Simulation summary

Y2PtZnO6 (R-3, No. 148)
functional: r²SCAN
cell volume per atom: 11.9 Å³/atom

FePt5 (Cmmm, No. 65), spins alternating (010) planes
functional: GGA-PBEsol
cell volume per atom: 14.5 Å³/atom

W3GaC2 (P63/mmc, No. 194)
functional: GGA-PBEsol
cell volume per atom: 12.2 Å³/atom

RePd5 (Cmmm, No. 65)
functional: GGA-PBEsol
cell volume per atom: 14.4 Å³/atom

SrLa3Mg4 (I41/amd, No. 141)
functional: r²SCAN
cell volume per atom: 32.7 Å³/atom

Zr2Ag2Ga3Sn (Fmmm)
functional: HSE
cell volume per atom: 18.5 Å³/atom

TiPt4Al3 (P4/mmm, No. 123)
functional: MS2
cell volume per atom: 14.6 Å³/atom

BiAsTe3 (P21/m, No. 11)
functional: GGA-PBEsol
cell volume per atom: 31.9 Å³/atom

cubic TiC
functional: r²SCAN
cell volume per atom: 10.2 Å³/atom
observed: volume = 10.13 Å³/atom (diffraction)

Ba2Mg4Ni2ZnCd (P4mm)
functional: HSE
cell volume per atom: 24.9 Å³/atom

NbVO5 (P4/nmm, No. 129)
functional: PET-MAD-S 1.6 (machine-learned potential)
cell volume per atom: 13.5 Å³/atom

LiNbIrAl (F-43m)
functional: vdW-DF-C09
cell volume per atom: 14.4 Å³/atom